In5Ga3Se7S [P3m1]
functional: HSE06+D3
lattice constant a: 3.898 Å
lattice constant c: 33.72 Å
density: 5.120 g/cm³
mean distance to the nearest neighbour: 2.557 Å
shortest distance from Se to its first shell of neighbours: 2.499 Å
longest distance from Se to its first shell of neighbours: 2.610 Å

trigonal Li₁₄P₂N₆O₃ [P3̄, trigonal], -1.2% biaxial strain in the (0001) plane
functional: r²SCAN
lattice constant a: 5.558 Å
lattice constant c: 7.999 Å
density: 2.260 g/cm³
mean distance to the nearest neighbour: 1.840 Å
shortest distance from O to its first shell of neighbours: 1.755 Å
longest distance from O to its first shell of neighbours: 1.987 Å
measured: unstrained Li14P2N6O3 (P-3): a = 5.688, c = 8.085 Å (powder X-ray diffraction)

monoclinic Zn₄Pd₂Y₃ [C2/m, monoclinic]
functional: r²SCAN
lattice constant a: 10.58 Å
lattice constant b: 4.391 Å
lattice constant c: 8.410 Å
density: 6.877 g/cm³
mean distance to the nearest neighbour: 2.690 Å
β of the conventional cell: 113.7 °

orthorhombic AgS₂TaO₇ [Cmcm, orthorhombic], +0.8% biaxial strain in the (100) plane
functional: r2SCAN+D3(BJ)
lattice constant a: 10.70 Å
lattice constant b: 7.758 Å
lattice constant c: 7.224 Å
density: 5.148 g/cm³
mean distance to the nearest neighbour: 1.690 Å
shortest distance from O to its first shell of neighbours: 1.491 Å

rhombohedral GeSb₆S₁₀ [R3̄m, rhombohedral]
functional: r2SCAN+rVV10
lattice constant a: 3.878 Å
lattice constant c: 92.99 Å
density: 4.623 g/cm³
mean distance to the nearest neighbour: 2.692 Å
shortest distance from Ge to its first shell of neighbours: 2.705 Å
longest distance from Ge to its first shell of neighbours: 2.705 Å

ordered Sb₂S₀.₅Se₀.₅Te₂, two-dimensional crystal, +1% uniaxial strain along a shortest lattice vector
functional: r²SCAN
lattice constant a: 4.216 Å
lattice constant b: 7.271 Å
mean distance to the nearest neighbour: 2.855 Å
height between the outermost atoms: 7.337 Å
shortest distance from Te to its first shell of neighbours: 2.897 Å
longest distance from Te to its first shell of neighbours: 3.309 Å

monoclinic PtBa₄P [P2/m, monoclinic]
functional: r²SCAN
lattice constant a: 7.867 Å
lattice constant b: 4.622 Å
lattice constant c: 8.021 Å
density: 4.415 g/cm³
mean distance to the nearest neighbour: 3.131 Å
β of the conventional cell: 90.70 °

orthorhombic Sn₅C₄O [Immm, orthorhombic]
functional: r²SCAN
lattice constant a: 3.422 Å
lattice constant b: 4.707 Å
lattice constant c: 17.22 Å
density: 7.875 g/cm³
mean distance to the nearest neighbour: 2.339 Å
shortest distance from C to its first shell of neighbours: 2.327 Å